NbVCo₃Cu₃ (space group P4̄m2, tetragonal)
functional: BLYP
near-Fermi-level density of states (DOS, window half-width ≈ 0.2 eV): 0.990 states/eV per atom
spin polarization around the Fermi energy: 42.42 %
highest spin moment of any atom: 1.116 μ_B

WVAs₂Cl₂ (space group P6̄m2, hexagonal), under 6 GPa pressure
functional: vdW-DF-cx
near-Fermi-level density of states (DOS, window half-width ≈ 0.2 eV): 0.589 states/eV per atom

Pt₂Ge (space group P6₃/mmc, hexagonal), under 4.5 GPa pressure
functional: revPBE
near-Fermi-level density of states (DOS, window half-width ≈ 0.2 eV): 0.575 states/eV per atom

Ni (nickel)
functional: PW91
near-Fermi-level density of states (DOS, window half-width ≈ 0.2 eV): 1.603 states/eV per atom
Fermi velocity averaged over the Fermi surface: 2.911 10⁵ m/s
spin polarization around the Fermi energy: -78.91 %
highest spin moment of any atom: 0.633 μ_B
lab value: ordered moment 0.6 μB (for Ni, reduced to saturation at 0 K)

Ta2NbN3 (space group P-62m), +4.5% shear strain between [1-100] and [11-20]
functional: DFT (r2SCAN)
near-Fermi-level density of states (DOS, window half-width ≈ 0.2 eV): 0.111 states/eV per atom

CoNi₄Pd₅ (space group P6̄m2, hexagonal), in the CoNi₄Cu₅ lattice
functional: DFT-PBE
near-Fermi-level density of states (DOS, window half-width ≈ 0.2 eV): 1.366 states/eV per atom
spin polarization around the Fermi energy: -71.96 %
highest spin moment of any atom: 1.792 μ_B

Zr₂Ti₃N₅ (space group I4/mmm, tetragonal), under biaxial strain of -0.75% in the (001) plane
functional: DFT (r2SCAN)
near-Fermi-level density of states (DOS, window half-width ≈ 0.2 eV): 0.394 states/eV per atom

NaLaRu₂O₆ (space group Imm2, orthorhombic)
functional: DFT (r2SCAN)
near-Fermi-level density of states (DOS, window half-width ≈ 0.2 eV): 0.290 states/eV per atom
spin polarization around the Fermi energy: -99.13 %
highest spin moment of any atom: 1.431 μ_B

Pt₄SiGe₅ (space group Imm2, orthorhombic), in the Sn₄SiGe₅ lattice
functional: LAK
remark: doubtful: a control may not isolate what it is meant to, or may not be quite as described
near-Fermi-level density of states (DOS, window half-width ≈ 0.2 eV): 0.528 states/eV per atom

PbSiC₂ (space group Pmm2, orthorhombic), under 1.5 GPa pressure
functional: DFT (LDA)
near-Fermi-level density of states (DOS, window half-width ≈ 0.2 eV): 0.292 states/eV per atom
Fermi velocity averaged over the Fermi surface: 8.047 10⁵ m/s

BaCaVO₄ (space group I4mm, tetragonal)
functional: DFT-PBE
remark: doubtful: the k-mesh, or the interpolation on it, may be too coarse
near-Fermi-level density of states (DOS, window half-width ≈ 0.2 eV): 0.363 states/eV per atom

Ag₂Ga₂SeSTe₂, 2D sheet
functional: DFT-PBEsol
near-Fermi-level density of states (DOS, window half-width ≈ 0.2 eV): 0.328 states/eV per atom

HfZrW₂Nb₂ (space group Imm2, orthorhombic), in the HfZrW₂Mo₂ lattice
functional: revTPSS
near-Fermi-level density of states (DOS, window half-width ≈ 0.2 eV): 0.821 states/eV per atom

Cr₂HF (space group P4̄m2, tetragonal)
functional: DFT-PBE
remark: not the ground state
near-Fermi-level density of states (DOS, window half-width ≈ 0.2 eV): 1.158 states/eV per atom
Fermi velocity averaged over the Fermi surface: 1.523 10⁵ m/s
spin polarization around the Fermi energy: 66.37 %

PdNi3 (space group C2/m), +1.6% uniaxial strain along [001]
functional: revPBE
near-Fermi-level density of states (DOS, window half-width ≈ 0.2 eV): 1.681 states/eV per atom
spin polarization around the Fermi energy: -80.38 %
highest spin moment of any atom: 0.747 μ_B

NbMoS₄ (space group P6̄m2, hexagonal), under uniaxial strain of +1% in the [11̄00] direction, other dimensions fixed
functional: DFT (r2SCAN)
near-Fermi-level density of states (DOS, window half-width ≈ 0.2 eV): 0.422 states/eV per atom

HfPtSSe₃ (space group P3m1, trigonal), +4.5% shear deformation between [112̄0] and [0001]
functional: PBE+D3(BJ)
near-Fermi-level density of states (DOS, window half-width ≈ 0.2 eV): 0.111 states/eV per atom
E(ε) − E(0): 2.504 meV/atom
shear stress: 0.793 GPa

CaHfPd₄P₄ (space group C2/m, monoclinic), under uniaxial strain of +1% in the [010] direction
functional: DFT-PBE
near-Fermi-level density of states (DOS, window half-width ≈ 0.2 eV): 0.321 states/eV per atom
E(ε) − E(0): 0.640 meV/atom
uniaxial stress σ (positive in tension): 1.209 GPa

CsCl-type nickel titanium
functional: DFT (r2SCAN)
near-Fermi-level density of states (DOS, window half-width ≈ 0.2 eV): 1.249 states/eV per atom
Fermi velocity averaged over the Fermi surface: 3.643 10⁵ m/s

Mo₂Ti₂Si₃Ge (space group Pm, monoclinic), under biaxial strain of +0.5% in the (001) plane
functional: DFT-PBEsol
near-Fermi-level density of states (DOS, window half-width ≈ 0.2 eV): 0.506 states/eV per atom
E(ε) − E(0): 0.411 meV/atom
mean in-plane stress (negative in compression): 0.862 GPa

MoGaAs (space group I4mm, tetragonal), under biaxial strain of +1.6% in the (110) plane
functional: DFT-PBE
near-Fermi-level density of states (DOS, window half-width ≈ 0.2 eV): 0.234 states/eV per atom
Fermi velocity averaged over the Fermi surface: 3.569 10⁵ m/s

W₃Ag (space group P2/m, monoclinic), under 2.5 GPa pressure
functional: DFT-PBE
near-Fermi-level density of states (DOS, window half-width ≈ 0.2 eV): 0.649 states/eV per atom

HfZrN₂ (space group P6̄m2, hexagonal), under biaxial strain of -2% in the (0001) plane
functional: DFT-PBE
near-Fermi-level density of states (DOS, window half-width ≈ 0.2 eV): 0.276 states/eV per atom

AgCu2Sb (space group F-43m), at 2 GPa
functional: DFT (r2SCAN)
near-Fermi-level density of states (DOS, window half-width ≈ 0.2 eV): 0.283 states/eV per atom
Fermi velocity averaged over the Fermi surface: 6.467 10⁵ m/s

HfMoTiN₃ (space group Imm2, orthorhombic), under biaxial strain of +3% in the (001) plane
functional: DFT (LDA)
near-Fermi-level density of states (DOS, window half-width ≈ 0.2 eV): 0.467 states/eV per atom

CeTe₃ (cerium tritelluride), 2D sheet, isotropic in-plane strain of -2%
functional: DFT-PBE
remark: doubtful
near-Fermi-level density of states (DOS, window half-width ≈ 0.2 eV): 1.596 states/eV per atom
spin polarization around the Fermi energy: 82.20 %

V₂HfSi (space group Fm3̄m, cubic), under uniaxial strain of +3% in the [001] direction
functional: r2SCAN+rVV10
remark: doubtful
near-Fermi-level density of states (DOS, window half-width ≈ 0.2 eV): 0.868 states/eV per atom
Fermi velocity averaged over the Fermi surface: 2.084 10⁵ m/s

BiSbS₄ (space group P6̄m2, hexagonal)
functional: DFT (r2SCAN)
near-Fermi-level density of states (DOS, window half-width ≈ 0.2 eV): 0.567 states/eV per atom

Ta₂GeC (space group P4̄m2, tetragonal)
functional: DFT-PBE
near-Fermi-level density of states (DOS, window half-width ≈ 0.2 eV): 0.641 states/eV per atom
Fermi velocity averaged over the Fermi surface: 3.103 10⁵ m/s

LiOsO3 (space group R-3c)
functional: r2SCAN+SOC
near-Fermi-level density of states (DOS, window half-width ≈ 0.2 eV): 0.442 states/eV per atom

Zn₂SbBr (space group R3̄m, rhombohedral), in the Zn₂AsBr lattice
functional: DFT-PBE
remark: doubtful
near-Fermi-level density of states (DOS, window half-width ≈ 0.2 eV): 0.287 states/eV per atom
Fermi velocity averaged over the Fermi surface: 8.523 10⁵ m/s

SrTiPt2Ga2 (space group Imm2), at 0.5 GPa
functional: DFT-PBE
near-Fermi-level density of states (DOS, window half-width ≈ 0.2 eV): 0.695 states/eV per atom